Task: estimate the rVV10 result for monoclinic Ti2PtSe6 in C2/m.
Answer: lowest q = 0 optical phonon frequency ν_opt (minus sign if imaginary) -115.5 cm-1

Q: What does PET-OMat-S (machine-learned potential) give for monoclinic Ta2P3 in C2/m?
A: The lowest q = 0 optical phonon frequency ν_opt (minus sign if imaginary) is 85.10 cm-1.

Task: estimate the PET-OMAD-S (machine-learned potential) result for rorisite (CaFCl) in P4/nmm (-1.2% biaxial strain in the (001) plane).
Answer: lowest q = 0 optical phonon frequency ν_opt (minus sign if imaginary) 145.4 cm-1

Q: What does DFT-PBEsol give for wurtzite carborundum (started as wurtzite)?
A: The lowest q = 0 optical phonon frequency ν_opt (minus sign if imaginary) is 253.3 cm-1, the relative permittivity εr (electronic contribution, averaged over directions) is 7.145, the polarization-averaged long-wavelength refractive index is 2.673 and the optical birefringence (extraordinary minus ordinary) is 0.070.
In experiments on SiC (P63mc), the electronic permittivity is 6.51 (in the basal plane, long-wavelength limit of Cauchy fit to measured indices) and the refractive index is 2.6686 (2H, at 500 nm). In experiments on SiC (α (4H or 6H)), the size of the birefringence is 0.043 (single crystal, at 589 nm).